Simulation summary

| formula | symmetry | method | B_0 [GPa] | experimental value |
|---|---|---|---|---|
| AgFe2GaTe4 | I-42m | r2SCAN+rVV10 | 49 | - |
| ABW-type RbAlSiO4 | - | r²SCAN | 49 | - |
| ErCr4Al8 | I4/mmm | GGA-PBEsol | 103 | - |
| Mg4Te3Se | Pmn21 | r²SCAN | 40 | - |
| rock-salt CaSe | - | r²SCAN | 52 | bulk modulus = 51 GPa (equation of state) |
| Cu2InGaTe4 | I-4 | r2SCAN+rVV10 | 55 | - |
| CuIn2PS2 | I-4m2 | r²SCAN | 71 | - |
| MgGeO3 ilmenite | - | r²SCAN | 188 | bulk modulus = 195 GPa (ilmenite) |
| Gd2Zr2O7 pyrochlore | - | r²SCAN | 177 | bulk modulus = 174 GPa (ultrasonic pulse-echo) |
| LiLaRh2As2 | P-3m1 | r²SCAN | 115 | - |
| HfTi2N | Cmmm | r²SCAN | 157 | - |
| Sc3CoC4 | Immm | r²SCAN | 183 | - |